Simulation summary

We ran rMS-RPBEl on Al5GaSbAs5 (No. 25) and found that its energy of formation is -0.43 eV per atom.
We ran AM05 on CaBPO5 (No. 152) (remark: doubtful: it includes the strain energy of another functional's geometry) and found that its energy of formation is -2.65 eV per atom.
When GaSe (No. 194) is calculated with r2SCAN+D3(BJ), the energy of formation is -0.33 eV per atom. Experiment gives GaSe (P-6m2) a formation enthalpy of -159 kJ/mol, or -0.824 eV/atom (298 K).
When Ga2Ni2Se5 (No. 164) is calculated with rVV10, the energy of formation is -0.36 eV per atom.
We ran PET-OMat-S (machine-learned potential) on Sn4Ni6Pd (No. 156) and found that its energy of formation is -0.17 eV per atom.
When CrZn2Se4 (No. 111) is calculated with rev-vdW-DF2, the energy of formation is -0.36 eV per atom.
When SnGe6Se3Te4 (No. 160) is calculated with SCAN+rVV10 (remark: doubtful: it includes the strain energy of another functional's geometry), the energy of formation is -0.12 eV per atom.
We ran r2SCAN+rVV10 on Zn2Cd3STe4 (No. 8) (remark: doubtful: it includes the strain energy of another functional's geometry) and found that its energy of formation is -0.57 eV per atom.
When Ag2AlBSe4 (I-4) is calculated with vdW-DF2, the energy of formation is -0.41 eV per atom.
We ran PET-OMat-S (machine-learned potential) on Cr3VAl4 (P4/mmm) and found that its energy of formation is -0.03 eV per atom.
We ran r²SCAN on AlLiPdSc (No. 119) and found that its energy of formation is -0.69 eV per atom.
We ran HSE on TiZrCN (P4mm) (remark: doubtful: it includes the strain energy of another functional's geometry) and found that its energy of formation is -1.42 eV per atom.